Calculated properties

PBEsol predicts that Br substituting for Se (site 3 of 5) in Pb8Sn2Se5Te5 (P1) (1 in 10) has a length of lattice vector a of 4.467 Å, a b of 7.633 Å, a lattice constant c of 18.13 Å, an average nearest-neighbor distance at the 6-coordinate dopant site of 3.217 Å and a volume change per atom of 0.730 %.

MACE-MPA-0 (machine-learned potential) predicts that the neutral Ti vacancy (next to 3 C and 3 O) in Ti4C3O (R-3m) (32-atom supercell, elemental reference states) has a formation energy E_f of 4.26 eV.

LDA predicts that Ir substituting for Y in M-YTaO4 (C2/c) (1 in 4) (remark: doubtful) has a calculated largest E_g near the Fermi energy of 1.610 eV. Experiment gives undoped YTaO4 (C2/c) a band gap of 5.0 eV (transmittance).

HSE06 gives C replacing P (6-fold site) in MgV6P4 (P-6m2) (1 of 12 replaced) a density of electronic states g(E) within roughly 0.4 eV on either side of the Fermi level of 0.528 states/eV per atom.

SOGGA predicts that Sc2Ni3Si (P63/mmc) has a density of electronic states g(E) within roughly 0.4 eV on either side of the Fermi level of 0.620 states/eV per atom.

PBEsol predicts that O replacing As (site 2 of 3) in In6PAs5 (R3) (1 of 20 replaced) (remark: doubtful) has a substitutional energy of -0.89 eV.

r2SCAN+SOC gives a neutral Hf antisite on the Zr site in HfZrAsP (P-6m2) (32-atom supercell, elemental reference states) (remark: doubtful: it includes the strain energy of another functional's geometry) a formation energy E_f of 0.33 eV.

r²SCAN gives Zn replacing Si in B20 nickel monosilicide (P2_13) (1 of 16 replaced) (remark: doubtful: the average over energy may be far from the value at the Fermi level itself, and can even change the other way) a density of electronic states g(E) within roughly 0.4 eV on either side of the Fermi level of 0.293 states/eV per atom.